Computed values

W2IrB2 (Immm) by r2SCAN+rVV10 → volume 11.2 Å^3/atom
layered LiTiO₂ (R3̄m) by r2SCAN → volume 9.1 Å^3/atom
La₂YTa₂NbO₁₂ (C2/c) by HSEsol → volume 12.9 Å^3/atom
WO₂ (I4/m) by HSE06 → volume 12.0 Å^3/atom; vs observed: WO2 (P21/c): volume = 11.09 Å³/atom (diffraction)
Mg₄P₆N₁₂Te (R3m) by r2SCAN → volume 13.1 Å^3/atom
ZrPd2Pt (Cmcm) by r2SCAN → volume 16.2 Å^3/atom
ReP (P6̄m2) by r2SCAN → volume 14.2 Å^3/atom
MgSb₂ (I4₁22) by r2SCAN+rVV10 → volume 30.7 Å^3/atom
SrCaSe2 (R-3m) by r2SCAN+rVV10 → volume 28.0 Å^3/atom
Ag2CuAsSe4 (I-4) by HSE06+D3 → volume 23.3 Å^3/atom
Ba3CdCo2O6 (C2) by r2SCAN+U → volume 17.7 Å^3/atom
PbHgS (P2₁/m) by r2SCAN+rVV10 → volume 28.8 Å^3/atom